* BS (P3̄m1, trigonal): HSE06+D3 volume per atom 14.0 Å³/atom
* BaSi₂ (barium silicide) (P4₃32, cubic), +2.4% biaxial strain parallel to (001): r2SCAN volume per atom 26.2 Å³/atom; vs measured: unstrained BaSi2 (P-3m1): volume = 25.20 Å³/atom (diffraction)
* intermetallic Zr₆TiV₃Ag₂ (I4mm, tetragonal): MACE-MPA-0 (machine-learned potential) volume per atom 19.4 Å³/atom
* Ni8CuRhAl10 (I4/mmm), +4.5% biaxial strain in the (001) plane: PET-OMat-S (machine-learned potential) volume per atom 12.7 Å³/atom
* TaRe₃S₅Te₃ (Pm, monoclinic): r²SCAN+D3(BJ) volume per atom 20.7 Å³/atom
* In₃AlP₂Sb₂ (P3m1, trigonal), +1% biaxial strain parallel to (101̄0): LAK volume per atom 30.6 Å³/atom
* In3GaAl2P6 (C222): r2SCAN volume per atom 22.9 Å³/atom
* Y4ZnPdAu2Al8 (Cm), -1.5% uniaxial strain along [001]: r2SCAN volume per atom 18.9 Å³/atom